Computed values

| formula | symmetry | case | functional | result | observed |
|---|---|---|---|---|---|
| ilmenite LN | - | - | GGA-PBEsol | lattice constant a 5.193 Å; lattice parameter c 14.16 Å; mass density 4.456 g cm⁻³; average nearest-neighbor distance 1.936 Å; shortest interatomic distance involving Nb 1.887 Å | a = 5.212, c = 14.356 Å (diffraction); LiNbO3 (R3c): density 4.7 g/cm³ (single crystal, Li-deficient) |
| ordered Hg0.5Zn0.5Al3 | P4/mmm | biaxially strained by +2.4% in the (110) plane, cell otherwise fixed | WC | DOS within ~0.2 eV of E_F 0.380 states/eV per atom | - |
| SnZrGe2O8 | Pmm2 | - | PBE+D3(BJ) | electron effective mass m* 0.23 m_e | - |
| Al3NPAs | P3m1 | - | PET-OMat-S (machine-learned potential) | elastic modulus C44 37.31 GPa | - |
| Zr2N2O | P21/m | biaxially strained by -1.5% in the (001) plane | PET-MAD-S 1.6 (machine-learned potential) | lowest optical phonon frequency at Γ (imaginary shown as negative) -64.65 cm⁻¹ | - |
| In6N5P | P3m1 | - | GGA-PBEsol | volume per atom 17 Å^3/atom | - |
| ordered YSc0.75Ga0.25N2 | P2/m | - | HSEsol | calculated minimum direct band gap 1.166 eV | - |
| CdSnSe2 | P4mm | - | TPSS | DOS within ~0.2 eV of E_F 0.182 states/eV per atom; mean Fermi speed 4.415 10⁵ m/s | - |
| Sn3S2Se | P-3m1 | - | GGA-PBEsol | ΔH_f -0.5 eV per atom | - |
| HfSnSe2Te2 | - | sheet, on the lattice of HfTiSe2Te2 | GGA-PBE | average nearest-neighbor distance 2.732 Å; thickness excluding van der Waals radii 3.849 Å; ⟨d_NN⟩ (Sn site, 6-fold coordination) 2.802 Å | - |
| ordered Ge0.5Si0.5O2 | P21 | P = 4 GPa | r²SCAN | volume per atom 14 Å^3/atom | - |
| TiWN | P3m1 | - | GGA-PBEsol | bulk modulus B 274 GPa | - |
| Ge3Si | P63mc | - | r²SCAN | calculated bandgap 0.4 eV | - |
| palladium (Pd) | - | - | GGA-PBEsol | volume per atom 15 Å^3/atom | volume 14.71 Å³/atom (diffraction) |
| Ca3SiSe | Imma | biaxially strained by -3% in the (001) plane, cell otherwise fixed | r²SCAN | electron effective mass m* 0.57 m_e | - |
| Sr2RuSnO6 | I4/m | - | GGA-PBEsol | ΔH_f -2.1 eV per atom | - |